Computed values

compound & space group & system & functional & remark & result & experiment \\
\hline
HfSeTe & - & ultrathin sheet, isotropic in-plane strain of +1.5% & PBEsol & without LO-TO splitting & maximum zone-center phonon frequency (no LO-TO splitting) 205 1/cm & - \\
ordered SbTe$_{0.5}$Se$_{0.5}$ & P3m1, no. 156 & - & LDA & doubtful: it includes the strain energy of another functional's geometry & formation energy per atom -0.13 eV atom⁻¹ & - \\
sodium tantalum niobium oxide (Na$_3$TaNb$_2$O$_9$) & Amm2, no. 38 & - & PBEsol & - & electron effective mass 0.45 m0 & - \\
wurtzite InSb & - & - & SevenNet-0 (machine-learned potential) & - & volume 36.6 Å3/atom & InSb (F-43m): volume = 34.12 Å³/atom (diffraction) \\
w-BN & - & - & GW (G₀W₀@PBE) & - & computed E$_{gap}$ 6.70 eV & BN (hexagonal, P63/mmc): band gap = 6.4 eV (approximate) \\
ordered W$_{0.5}$Mo$_{0.5}$O$_2$ & P-6m2, no. 187 & (0001) in-plane biaxial strain of +1% & PBE+D3(BJ) & - & volume 11.6 Å3/atom & - \\
Si5C3Ge2 & P3m1 & - & PET-MAD-S 1.6 (machine-learned potential) & - & formation energy per atom 0.17 eV atom⁻¹ & - \\
zirconium nitride (ZrN) & P6$_3$/mmc, no. 194 & -1% uniaxial deformation along [0001] & SevenNet-0 (machine-learned potential) & - & strain energy 1.661 meV/atom; uniaxial normal stress (compression negative) -4.194 GPa & - \\
CdMgSSe & P3m1, no. 156 & +1.5% uniaxial deformation along [1-100] & CHGNet 0.3.0 (machine-learned potential) & - & strain energy 0.288 meV/atom; uniaxial normal stress (compression negative) 0.251 GPa & - \\
chromium tantalum oxide (CrTaO$_4$) & I4$_1$md, no. 109 & under biaxial strain of +3% in the (001) plane, other dimensions fixed & PBEsol & - & computed E$_{gap}$ 0.94 eV & unstrained CrTaO4 (alloy, P42/mnm): band gap = 2.82 eV (UV-vis diffuse reflectance) \\
zirconium niobium nitride (Zr$_3$NbN$_4$) & Cmmm, no. 65 & [001], [010] shear strain component = +1.12% & r2SCAN & - & density of electronic states g(E) within roughly 0.2 eV on either side of the Fermi level 0.366 states/eV per atom & - \\
Pt2Al & P63/mmc & - & SevenNet-l3i5 (machine-learned potential) & - & lowest optical-branch frequency at the BZ center (negative for an imaginary mode) 51.17 1/cm & - \\
intermetallic CoCuSnBi & P3m1, no. 156 & - & PBE & - & ρ$_{calc}$ 9.677 g cm⁻³; average distance from each atom to its closest neighbor 2.593 Å; a-axis length 4.128 Å; c-axis length 5.233 Å; mean distance d$_{avg}$ of the 8 nearest atoms from the Co site 2.651 Å & - \\
intermetallic TbRe$_2$Fe$_{10}$ & Immm, no. 71 & - & PBE & - & a-axis length 4.687 Å; cell parameter along the b axis 8.454 Å; c-axis length 8.622 Å & - \\
SrAl$_2$B$_2$S$_7$ & R32, no. 155 & - & PW91 & doubtful & hole effective mass m$_h$* harmonically averaged over directions 3.636 m0 & - \\
intermetallic Ag$_3$CuNi$_2$Sn$_2$ & P-4m2, no. 115 & - & SevenNet-l3i5 (machine-learned potential) & doubtful: it relaxed to a cell whose proportions differ from the given one's by over 8% & single-crystal elastic constant C44 27.62 GPa; Poisson's ratio (Voigt–Reuss–Hill average) 0.413; polycrystalline longitudinal elastic wave velocity v$_l$ 3.902 km s⁻¹; polycrystalline transverse sound velocity 1.500 km s⁻¹; Θ$_D$ (elastic) 200.0 K & - \\
intermetallic RuCoAl$_2$ & Fm-3m, no. 225 & - & PBE & - & density of electronic states g(E) within roughly 0.2 eV on either side of the Fermi level 0.516 states/eV per atom; average Fermi velocity 4.677 10⁵ m/s; G$_{VRH}$ 112.1 GPa; Young's modulus (Voigt–Reuss–Hill average) 281.2 GPa; single-crystal elastic constant C11 321.8 GPa; single-crystal elastic constant C12 125.1 GPa & - \\
intermetallic KSrAu$_2$Al$_2$ & Cm, no. 8 & - & PET-OMat-S (machine-learned potential) & without LO-TO splitting & maximum zone-center phonon frequency (no LO-TO splitting) 253 1/cm & - \\
MgI$_2$O$_6$ & P3, no. 143 & (0001) in-plane biaxial strain of -0.8% & PBE+D3(BJ) & - & a-axis length 5.543 Å; c-axis length 4.756 Å; ρ$_{calc}$ 4.910 g cm⁻³; average distance from each atom to its closest neighbor 1.867 Å; minimum first-shell distance around O 1.837 Å; largest O–ligand distance in the first coordination shell 2.076 Å & - \\
orthorhombic La$_2$TiO$_5$ & - & (010) in-plane biaxial strain of +1% & PBEsol & - & volume 15.3 Å3/atom & unstrained La2TiO5 (Pnma): volume = 15.47 Å³/atom (diffraction) \\
Al7Ge2Si7 & P3m1 & on the lattice of Sn7Ge2Si7 & r2SCAN & - & density of electronic states g(E) within roughly 0.4 eV on either side of the Fermi level 0.489 states/eV per atom & - \\
rhenium nickel antimonide (ReNiSb) & F-43m, no. 216 & - & PBEsol & - & lowest optical-branch frequency at the BZ center (negative for an imaginary mode) 127.7 1/cm & - \\
ordered AlTe$_{0.5}$Se$_{0.5}$ & - & ultrathin sheet & PBE0@PBE & doubtful & ionization potential 6.11 eV & - \\
Pb$_2$HfGeN$_4$ & Cm, no. 8 & - & GLLB-SC & - & hole effective mass m$_h$* harmonically averaged over directions 0.990 m0 & - \\
wurtzite MgO & P6$_3$mc, no. 186 & (0001) in-plane biaxial strain of +1.5% & PBE & - & lowest optical-branch frequency at the BZ center (negative for an imaginary mode) 202.6 1/cm; average ε$_∞$ 2.996; polarization-averaged long-wavelength refractive index 1.731; n$_e$ − n$_o$ 0.032 & unstrained MgO (Fm-3m): refractive index = 1.66 (polycrystal, at 4300 nm, hot-pressed); unstrained MgO (rocksalt, Fm-3m): electronic permittivity = 2.94 \\
ordered Ga$_{0.25}$Al$_{0.75}$N & P-43m, no. 215 & under biaxial strain of -3% in the (001) plane, other dimensions fixed & HSE06@PBE & - & computed minimum direct band gap 4.651 eV & Ga0.25Al0.75N (alloy, P63mc): band gap = 5.2 eV (film, doped, 295 K, photoluminescence) \\
Li$_2$FeP$_2$S$_6$ & P312, no. 149 & (0001) in-plane biaxial strain of +1.5% & MACE-MPA-0 (machine-learned potential) & - & strain energy 2.696 meV/atom; average in-plane normal stress (+ tensile, − compressive) 1.458 GPa & - \\
gamma-TiCu & P4/nmm & at 8 GPa & EAM (force field) & - & volume 13.9 Å3/atom & TiCu (P4/nmm) at ambient pressure: volume = 14.22 Å³/atom (diffraction) \\
intermetallic Fe$_3$Co$_2$Ni & P-3m1, no. 164 & (0001) in-plane biaxial strain of +2.25% & PBE & - & density of electronic states g(E) within roughly 0.2 eV on either side of the Fermi level 1.204 states/eV per atom; near-E$_F$ spin polarization -74.24 %; maximum atom-resolved spin moment 2.748 μB & - \\
TiGeO$_4$ & F-43m, no. 216 & pressure: 4.5 GPa & r2SCAN & without LO-TO splitting & maximum zone-center phonon frequency (no LO-TO splitting) 1105 1/cm & - \\
strontium vanadium oxide (SrV$_4$O$_8$) & C2/m, no. 12 & - & PBE+U & - & computed gap between occupied and unoccupied bands at the sampled k-points (may overestimate the band gap, reported as 0 below 0.1 eV) 0.87 eV & - \\
SnGe$_2$SiO$_8$ & Cmm2, no. 35 & - & optB86b-vdW & doubtful: it includes the strain energy of another functional's geometry & formation energy per atom -2.04 eV atom⁻¹ & - \\